## B3As2N (Cmc21)
DFT (PBEsol) results
average high-frequency dielectric constant: 9.409
lattice thermal conductivity at room temperature, averaged over x, y and z: 107.5 W m-1 K-1
orientation-averaged phonon thermal conductivity at room temperature for isotopically pure material: 108.7 W m-1 K-1
n_avg (long-wavelength limit, mean over directions): 3.067

## VTi₃Ta₂C₃ (P3m1, No. 156)
DFT (r2SCAN) results
density of states N(E) averaged over approximately E_F ± 0.2 eV: 0.732 states/eV per atom

## RhAgO₂ (P6₃/mmc, No. 194)
DFT (PBEsol) results
frequency of the lowest Γ-point optical mode (negative values denote imaginary frequencies): 33.20 1/cm
lattice thermal conductivity at room temperature, averaged over x, y and z: 56.87 W m-1 K-1
κ_lat ⊥ c at room temperature: 68.41 W m-1 K-1
c-axis phonon thermal conductivity κ_ph at room temperature: 33.77 W m-1 K-1
orientation-averaged phonon thermal conductivity at room temperature for isotopically pure material: 57.49 W m-1 K-1

## GeAsSe (Pnna, No. 52), ε_[010] = +1.5%, uniaxial
rVV10 results
frequency of the lowest Γ-point optical mode (negative values denote imaginary frequencies): 23.24 1/cm

## ZnTi₄C₂Sb (P6̄m2, No. 187)
DFT (r2SCAN) results
crystal density: 5.843 g cm⁻³
average nearest-neighbor distance ⟨d_NN⟩: 2.316 Å
a: 3.139 Å
c lattice constant: 13.40 Å
mean distance between the zinc site and the 12 closest atoms: 2.996 Å

## CdMgSTe (R3m, No. 160), (0001) plane strained biaxially by +2%
PBEsol on HSE06 bands with spin–orbit coupling results
remark: doubtful
isotropic average of the electron mobility at room temperature: 330.7 cm2/V·s
electron mobility at room temperature averaged over directions in the strained plane: 321.6 cm2/V·s
300 K electron mobility, perpendicular to the plane of strain: 348.8 cm2/V·s
300 K hole mobility μ_p, avg. over crystal directions: 83.58 cm2/V·s
average hole mobility in the strained plane at room temperature: 121.2 cm2/V·s
300 K hole mobility in the direction normal to the strained plane: 8.240 cm2/V·s

## YCsS₂ (R3̄m, No. 166)
PET-OMat-S (machine-learned potential) results
formation energy: -1.86 eV/atom

## ordered Zr₀.₅Ti₀.₅S₂ (P3̄m1, No. 164), (0001) plane strained biaxially by -0.75%
r²SCAN+D3(BJ) results
ε_⊥ (normal to the (0001) plane): 0.321 %

## scandium orthoniobate (ScNbO₄) (C2/m, No. 12), (001) biaxial strain, ε_∥ = +2.4%, ε_⊥ = 0
GW (G₀W₀@PBEsol) results
calculated direct gap E_g,dir: 5.535 eV
expt.: unstrained ScNbO4 (monoclinic wolframite-type, P2/c): band gap 4.8 eV (powder, UV-vis diffuse reflectance)

## LiRbGeF₆ (P312, No. 149)
AM05 results
average high-frequency dielectric constant: 1.911
n_avg (long-wavelength limit, mean over directions): 1.382
double refraction (n_e − n_o): -0.004

## Li₂Na₂SSe (P4mm, No. 99)
PET-OMat-S (machine-learned potential) results
atomic volume: 19.0 Å3/atom

## Ru₃ZrSi₂ (P6/mmm, No. 191)
hybrid DFT (HSE06) results
elastic modulus C33: 403.3 GPa
elastic modulus C44: 132.0 GPa
Poisson's ratio (Hill): 0.285
polycrystalline longitudinal elastic wave velocity v_l: 6.877 km/s
polycrystalline transverse sound velocity: 3.771 km/s
Debye temperature from elastic constants: 507.4 K

## CaLaCu2As2 (P-3m1)
DFT (r2SCAN) results
formation energy: -1.01 eV/atom

## ScPbIO6 (P312)
MACE-MPA-0 (machine-learned potential) results
atomic volume: 15.4 Å3/atom

## ZnCuSr₂ (R3m, No. 160)
PET-OMat-S (machine-learned potential) results
B_0: 19 GPa

## titanium diarsenide (TiAs₂) (P6₄22, No. 181)
DFT (PBEsol) results
frequency of the lowest Γ-point optical mode (negative values denote imaginary frequencies): 94.99 1/cm

## Pt4Ag (I4/m)
r²SCAN+D3(BJ) results
formation energy: 0.02 eV/atom

## Cu₂Ni₃Y (P6/mmm, No. 191), (0001) plane strained biaxially by +0.75%
DFT (r2SCAN) results
remark: without LO-TO splitting
maximum zone-center phonon frequency (no LO-TO splitting): 312 1/cm

## Ca4Au2AsP (P2/m)
DFT (r2SCAN) results
atomic volume: 27.1 Å3/atom

## NiV₅ (P2/m, No. 10)
PET-OMat-S (machine-learned potential) results
B_0: 182 GPa

## RuAu (P-3m1)
PET-OMAD-S (machine-learned potential) results
frequency of the lowest Γ-point optical mode (negative values denote imaginary frequencies): 40.88 1/cm

## rock-salt InN (Fm-3m), +2.25% shear strain between [110] and [001]
DFT (PBEsol) results
frequency of the lowest Γ-point optical mode (negative values denote imaginary frequencies): 272.9 1/cm

## NaCdPO4 (I-4), +3% biaxial strain in the (100) plane, other dimensions held
DFT (PBEsol) results
remark: without LO-TO splitting
maximum zone-center phonon frequency (no LO-TO splitting): 975 1/cm

## Zn5S3Te2 (I-4m2)
revTPSS results
directionally averaged hole effective mass (harmonic mean): 0.305 m₀